Simulation summary

* CN<sub>3</sub>NbTi<sub>3</sub> (P4/mmm, no. 123): SevenNet-l3i5 (machine-learned potential) cell volume per atom 10 Å^3/atom
* CrRuTaTi (P4mm, no. 99): AM05+SOC mean density of states in a window of roughly ±0.2 eV centred on E<sub>F</sub> 0.766 states/eV per atom, highest spin magnetic moment among all atomic sites 0.307 μB, max. abs. orbital moment on a single atom 0.007 μB
* CaCdO<sub>6</sub>Sr<sub>4</sub> (C2/m, no. 12): AM05 m<sub>e</sub>* 0.38 m_e
* hcp Al (P6<sub>3</sub>/mmc, no. 194): DFT (PBEsol) cell volume per atom 16 Å^3/atom; vs measured: Al (Fm-3m): volume 16.41 Å³/atom (diffraction)
* Ga2Al3P2Sb3 (R3m): SOGGA frequency of the lowest Γ-point optical mode (negative values denote imaginary frequencies) 34.68 1/cm
* InLu<sub>5</sub> (P4/mmm, no. 123): SevenNet-0 (machine-learned potential) bulk modulus B<sub>0</sub> 55 GPa
* β-BaO<sub>8</sub>P<sub>2</sub>Zr: DFT (PBEsol) ΔH<sub>f</sub> -2.9 eV/atom
* Mg2SeTe (I-42d), at 4.5 GPa: HSE06 hybrid DFT theoretical E<sub>g</sub>^dir 3.601 eV
* LaMo<sub>2</sub>N<sub>6</sub>Y (Amm2, no. 38), -1.5% biaxial strain in the (010) plane: SevenNet-0 (machine-learned potential) cell volume per atom 14 Å^3/atom
* Rb2TlInO4 (P2/m), +1% biaxial strain in the (010) plane: r2SCAN meta-GGA low-frequency dielectric constant 12
* CsRbSn2F6 (Pm), on the lattice of CsRbGe2F6: G0W0+BSE binding energy of the lowest Q = 0 exciton 1.010 eV, lowest optically allowed excitonic transition energy 3.122 eV, n at 589 nm including e–h interaction 1.901
* Mg<sub>2</sub>Si<sub>2</sub>Y (C2/m, no. 12): vdW-DF3-opt2 mean density of states in a window of roughly ±0.2 eV centred on E<sub>F</sub> 0.403 states/eV per atom
* InAl3As4 (Amm2), on the lattice of InAl3P4: HSE06 hybrid DFT theoretical E<sub>g</sub>^dir 1.800 eV
* MnTe (Cmc2<sub>1</sub>, no. 36): DFT (PBEsol) magnetization M 0.0 μ_B/atom
* HfPtCu2 (P4/mmm): DFT-LDA ΔH<sub>f</sub> -0.3 eV/atom
* ordered Mg<sub>0.75</sub>Zn<sub>0.25</sub>Se<sub>0.75</sub>Te<sub>0.25</sub> (Pm, no. 6), on the lattice of Cd3ZnSe3Te: GW (G0W0 from HSE06) theoretical E<sub>gap</sub> 3.3 eV